DFT results

Compound  Space group  Method  Calculated band gap Eg [eV]  experiment
barium silver arsenide (BaAgAs)  P-6m2, no. 187  HSEsol  0.3  -
ordered Hg₀.₇₅Cd₀.₂₅O  R-3m, no. 166  HSE06  0.9  -
mercury zinc telluride (HgZn₂Te₃)  Cc, no. 9  r2SCAN+rVV10  1.0  -
LaPtNbO6  F-43m  r²SCAN  1.6  -
Cu₂SiS₃  Cmc2₁, no. 36  HSE06  2.4  Cu2SiS3 (phase not stated): band gap = 2.56 eV
LiSi₂N₃  Pbcn, no. 60  GW (G0W0@r2SCAN)  7.2  LiSi2N3 (Cmc21): band gap = 6.4 eV (powder)
Cs₃MgInSn₃ intermetallic  P2₁/m, no. 11  HSE06  1.3  -
LiMn2Pd3  Pmmm  r²SCAN  0.0  -
potassium aluminum silicide (KAlSi)  P4/nmm, no. 129  HSE06  0.0  -
Hf₂SiN₄  C2/m, no. 12  r²SCAN  2.1  -
beryllium zinc phosphide (Be₂ZnP₂)  P-4m2, no. 115  HSE06  0.3  -
P₂O₅  Pmn2₁, no. 31  HSE06  7.1  P2O5 (amorphous): optical gap = 8.6 eV (UV absorption edge)